Simulation summary

Calculations on yttrium scandium indium nitride (YScIn2N4) [P4mm] with MACE-MPA-0 (machine-learned potential) yield an atomic volume of 13 Å^3/atom.
With PET-MAD-S 1.6 (machine-learned potential), we obtain for monoclinic Ga2S3 [Cc] (under an applied pressure of 4 GPa) an atomic volume of 20 Å^3/atom. When Ga2S3 (Cc) at ambient pressure is measured, the volume is 21.34 Å³/atom (294 K, diffraction).
Calculations on indium telluride (In2Te) [Cmcm] (-2% equibiaxial strain in (100)) with DFT-PBEsol yield an atomic volume of 29 Å^3/atom.
With DFT-r2SCAN, we obtain for Gd3PdRh5In3 [Imm2] an atomic volume of 18 Å^3/atom.
Calculations on Cd4S3Se [P-4m2] with PET-OMAD-S (machine-learned potential) yield an atomic volume of 26 Å^3/atom.
Calculations on InCuAsO4 [I-4] with DFT-r2SCAN yield an atomic volume of 14 Å^3/atom.
Calculations on mercury cadmium zinc telluride (HgCd3ZnTe5) [R3m] with DFT-PBEsol yield an atomic volume of 33 Å^3/atom.
With DFT-r2SCAN, we obtain for PtGaGe [F-43m] an atomic volume of 18 Å^3/atom.
With rev-vdW-DF2, we obtain for barium selenide (BaSe3) [C2/m] an atomic volume of 30 Å^3/atom. Experimentally, BaSe3 (P-421m) has a volume of 28.15 Å³/atom (diffraction).
Calculations on Y4PAsBi2 [P2/m] with PET-OMat-S (machine-learned potential) yield an atomic volume of 27 Å^3/atom.
With PET-OMAD-S (machine-learned potential), we obtain for yttrium rhodium silicide (Y2RhSi2) [P4/mbm] an atomic volume of 19 Å^3/atom.
Calculations on potassium calcium scandium fluoride (KCaScF6) [P-6] with DFT-PBEsol yield an atomic volume of 12 Å^3/atom.
Calculations on magnesium tantalum oxide (Mg3Ta2O8) [R-3m] with PET-OMAD-S+D3(BJ) (machine-learned potential) yield an atomic volume of 12 Å^3/atom.
With r²SCAN+rVV10, we obtain for HgGeS [P3m1] (-1.2% equibiaxial strain in (0001)) an atomic volume of 25 Å^3/atom.
Calculations on copper mercury gallium selenide (CuHg2GaSe4) [I-4] with DFT-PBEsol yield an atomic volume of 25 Å^3/atom.
With PET-MAD-S 1.6 (machine-learned potential), we obtain for Al2S3 [R-3c] (at 4 GPa) an atomic volume of 17 Å^3/atom.
Calculations on Cs4TeHI [I4mm] with DFT-HSE06 yield an atomic volume of 49 Å^3/atom.
With DFT-PBEsol, we obtain for gallium niobium oxide (GaNbO4) [F-43m] an atomic volume of 25 Å^3/atom. Experimentally, GaNbO4 (C2) has a volume of 12.59 Å³/atom (diffraction).
With DFT-r2SCAN, we obtain for CoNiCuAl3 [P3m1] (+1.6% biaxial strain in the (11-20) plane) an atomic volume of 12 Å^3/atom.
With DFT-HSE06, we obtain for TiNbSi4C6 [Pmm2] an atomic volume of 11 Å^3/atom.
With DFT-PBEsol, we obtain for CsRbNa2ZrTiO6 [Amm2] an atomic volume of 16 Å^3/atom.
With DFT-r2SCAN, we obtain for Ag3Au5 intermetallic [Amm2] an atomic volume of 17 Å^3/atom.
Calculations on BaSrBiSbO6 [Cm] with DFT-r2SCAN yield an atomic volume of 15 Å^3/atom.
With DFT (LDA), we obtain for Ca3GaAsO3 [P63/mmc] an atomic volume of 19 Å^3/atom.